Crystal, Space group, Case, Functional, Volume [Å³/atom], observed
VTaAl6, P4/mmm, -, DFT-r2SCAN, 15.1, -
CdHg2Zn2Se5, R3m, +1.2% biaxial strain in the (0001) plane, Stillinger-Weber (force field), 26.1, -
Zn2Au3Sr, "P6/mmm, no. 191", -, SevenNet-0 (machine-learned potential), 20.7, -
Ga2Cr5Hf, "P-4m2, no. 115", -, SOGGA11, 14.1, -
Mg2SnO4, Pbam, -, DFT-r2SCAN, 11.1, -
Cu2CaSiTe4, "I-42m, no. 121", -, DFT-PBEsol, 28.8, -
Sn2CaO5, "Cmcm, no. 63", -, DFT-HSE06, 14.2, -
Zn2SiO4, "Imma, no. 74", -, SevenNet-l3i5+D3(BJ) (machine-learned potential), 10.0, Zn2SiO4 (R-3): volume = 12.46 Å³/atom (diffraction)